Crystal	Symmetry	Case	Functional	Remark	Result	experimental value
Mn2PtIn3	P4/mmm	-	SOGGA	-	density of electronic states g(E) within roughly 0.2 eV on either side of the Fermi level 0.590 states/eV per atom; electron spin polarization in an energy window around E_F -3.54 %; largest on-site spin moment 2.863 μB	-
Sc₃Ag₂Hg	P4/mmm	-	vdW-DF-cx	-	density of electronic states g(E) within roughly 0.2 eV on either side of the Fermi level 0.866 states/eV per atom	-
Hf2ZrTiSi4	Pm	-4.5% uniaxial strain along [100]	r²SCAN	-	maximum first-shell bond length around zirconium 2.857 Å; avg. transverse strain ε_T 1.193 %	-
FeNi2Au	R-3m	-0.75% biaxial strain in the (0001) plane	r²SCAN	-	magnetic moment 1.11 μ_B/atom	-
CeRu₂As₂	I4/mmm	-	PBEsol+SOC	-	magnetic moment 0.09 μ_B/atom	saturation moment per atom = 0.234 μB (powder, in a saturating field, along c, 2 K, high-field magnetisation along the easy axis)
Rh₅CoAl₆	Cmmm	-	HSE12	-	density of electronic states g(E) within roughly 0.4 eV on either side of the Fermi level 0.183 states/eV per atom	-
C20H12F2N4O4	Cc	-	SevenNet-l3i5+D3(BJ) (machine-learned potential)	-	Voigt–Reuss–Hill shear modulus 4.40 GPa; Hill-averaged Young's modulus 11.87 GPa; Voigt-Reuss-Hill Poisson ratio ν_VRH 0.348	-
zinc metastannate	Amm2	-	SOGGA	without LO-TO splitting	maximum zone-center phonon frequency (no LO-TO splitting) 719 1/cm	-
CrTiSiC₃	P3m1	-	PBEsol+SOC	-	density of electronic states g(E) within roughly 0.2 eV on either side of the Fermi level 0.397 states/eV per atom; largest on-site spin moment 1.717 μB; largest orbital moment magnitude on any atom 0.014 μB	-
Ga₃BP₄	Amm2	-	SCAN+rVV10	-	formation energy from the elements -0.29 eV atom⁻¹	-
FeCo₆Pd	Pmm2	-	OFR2	-	theoretical VBM–CBM gap 0.00 eV	-
Mn₂Ir	Fd3̄m	-	PBEsol+DMFT	-	highest long-lived on-site d-electron moment in the paramagnetic (PM) phase 0.993 μB; largest instantaneous d-shell moment m_inst 2.182 μB; mass enhancement m*/m 2.252	-
TiNbCr2N4	Pmm2	at 4.5 GPa	r²SCAN	-	density of electronic states g(E) within roughly 0.2 eV on either side of the Fermi level 0.414 states/eV per atom; electron spin polarization in an energy window around E_F 10.41 %; largest on-site spin moment 2.630 μB	-
C₂H₆Se₆	P2₁/c	-	r2SCAN+D3(BJ)	-	hole effective mass (harmonic mean over directions) 1.983 m0	-
CsZnCoH₆	P312	-	HSEsol	-	theoretical smallest valence-to-conduction band gap at the same k-point 3.524 eV; hole effective mass (harmonic mean over directions) 0.704 m0	-
W₅TaNi₂	P4̄m2	-	HSEsol	-	density of electronic states g(E) within roughly 0.2 eV on either side of the Fermi level 0.734 states/eV per atom	-
Cd₄SnSe₂Te₃	R3m	-	PET-OMAD-S (machine-learned potential)	-	V/N 25.7 A^3/atom	-
CoCu	P4/nmm	under 10 GPa	WC	-	magnetic moment 0.74 μ_B/atom	-
MgSnO₂	I4mm	-	rev-vdW-DF2	-	unit-cell parameter a 3.848 Å; lattice constant c 9.311 Å; mass density 4.216 g/cm^3; nearest-neighbor distance averaged over all atoms 2.066 Å	-
Ti₆CO₂	P3̄1m	-	GGA-PBEsol	-	lowest optical phonon frequency at Γ (imaginary shown as negative) 167.9 1/cm	-
Y₃Ru₂Al	P4/mmm	-	HSE12s+SOC	-	V/N 20.8 A^3/atom	-
Ti2Al3InN6	P1	-	PET-OMAD-S (machine-learned potential)	without LO-TO splitting	maximum zone-center phonon frequency (no LO-TO splitting) 672 1/cm	-
BaRuGeO₆	P312	-	SevenNet-l3i5 (machine-learned potential)	-	V/N 14.8 A^3/atom	-
Cd₃PbTe₄	Pm3̄m	-	r²SCAN	-	mass density 7.352 g/cm^3; nearest-neighbor distance averaged over all atoms 3.100 Å; unit-cell parameter a 6.199 Å; average distance from the Te site to its 6 nearest neighbors 3.100 Å	-